Computed values

Experiment gives CuAgS (room-temperature orthorhombic (beta), Cmc21) a band gap of 0.9 eV (optical diffuse reflectance). We ran HSE06+D3(BJ) on CuAgS [Pnma, no. 62] and found that its computed widest gap near the Fermi level is 1.315 eV and its computed gap between filled and empty levels is 1.315 eV.